Simulation summary

DyCu2Si2 (space group I4/mmm) | LDA | net magnetization: 0.95 μB/atom
MnAl6Ga2 (space group P-62m, no. 189) | GGA-PBEsol | bulk elastic modulus: 92 GPa
α-PbO | vdW-DF3-opt2 | calculated smallest direct gap: 2.248 eV; vs experiment: smallest direct gap 2.84 eV (300 K, optical absorption)
NiPdGe2 (space group P2_1/m, no. 11) | GGA-PBEsol | V/N: 14.1 Å³/atom
ordered HgGeP0.5As1.5 (space group P1, no. 1) | SevenNet-l3i5 (machine-learned potential) | formation energy: 0.04 eV per atom
Mo5Cr (space group C2/m, no. 12), +0.5% uniaxial strain parallel to [010] | OFR2 | calculated Eg: 0.00 eV
HfCrRuAl (space group F-43m), +0.8% biaxial strain in the (111) plane | r²SCAN+SOC | largest atomic spin magnetic moment: 3.253 μB | maximum absolute site-resolved orbital moment m_orb: 0.033 μB
A15 V3Si (space group Pm-3n, no. 223), -1.5% uniaxial strain parallel to [111] | r²SCAN | D(E) averaged from about 0.2 eV below to about 0.2 eV above EF: 1.402 states/eV per atom | E_strained − E_unstrained: 1.343 meV per atom | uniaxial stress (+ tensile, − compressive): -2.747 GPa
Cs2Li2HfS4 (space group C222) | evGW@r²SCAN | calculated Eg: 5.59 eV
Na2Li2MoO4 (space group C2/m, no. 12) | r²SCAN | D(E) averaged from about 0.2 eV below to about 0.2 eV above EF: 0.356 states/eV per atom | spin polarisation near the Fermi level: 100 % | largest atomic spin magnetic moment: 1.274 μB
Au4AgPd (space group C2/m) | PET-MAD-S 1.6 (machine-learned potential) (remark: without LO-TO splitting) | highest Γ-point phonon frequency: 155 cm^-1
NbNi2Rh3Al2 (space group P3m1, no. 156) | GGA-PBEsol | formation energy: -0.44 eV per atom
Ge2H8NO2P (space group P21/c) | rVV10 (remark: doubtful: it relaxed to a cell whose proportions differ from the given one's by over 8%) | V/N: 11.9 Å³/atom
ordered Nb3Al0.5Ga0.5 (space group Amm2, no. 38) | BEEF-vdW (remark: doubtful: it includes the strain energy of another functional's geometry) | formation energy: -0.20 eV per atom
PbGe11 (space group C222, no. 21) | GFN1-xTB (tight binding) | V/N: 25.5 Å³/atom
MoCo2Pt (space group I4/mmm), at 7.5 GPa | TPSS | net magnetization: 0.00 μB/atom
Pb7Se3Te4 (space group R-3m, no. 166), +1.6% uniaxial strain parallel to [0001] | r²SCAN | lattice constant a: 4.490 Å | c lattice constant: 78.53 Å | calculated density: 7.987 g/cm3 | average nearest-neighbour interatomic distance: 3.167 Å | minimum distance from Se to its nearest neighbors: 3.118 Å | maximum first-shell Se–neighbour separation r_max: 3.121 Å
ordered MoSe0.25Te1.75 (space group P3m1, no. 156), -3.6% (0001) biaxial strain, out-of-plane dimension fixed | LDA (remark: doubtful: the gap is so narrow that the bands may be inverted) | electron effective mass m*: 0.37 mₑ
Ga2B2NAs3 (space group Amm2, no. 38) | r²SCAN | D(E) averaged from about 0.2 eV below to about 0.2 eV above EF: 0.097 states/eV per atom
TiSe2 (space group P6_3/mmc, no. 194) | TM (remark: doubtful: it includes the strain energy of another functional's geometry) | energy per atom referenced to the R-3m structure: 120.7 meV per atom
SrYLuF8 (space group C2/c, no. 15) | HSE06 | formation energy: -4.25 eV per atom
CdZnSe2 (space group Amm2) | AM05 | D(E) averaged from about 0.2 eV below to about 0.2 eV above EF: 0.119 states/eV per atom
FePd2 (space group Pnma, no. 62) | GGA-PBEsol | calculated density: 10.81 g/cm3 | average nearest-neighbour interatomic distance: 2.625 Å | lattice constant a: 5.359 Å | b-axis length: 3.847 Å | c lattice constant: 8.003 Å | average distance from the Fe site to its 12 nearest neighbors: 2.686 Å
ordered Ba0.5Sr0.5ZrO3 (space group Pmma, no. 51), Pmma ordered phase, 33% dissimilar pairs | MACE-MPA-0 (machine-learned potential) | V/N: 14.9 Å³/atom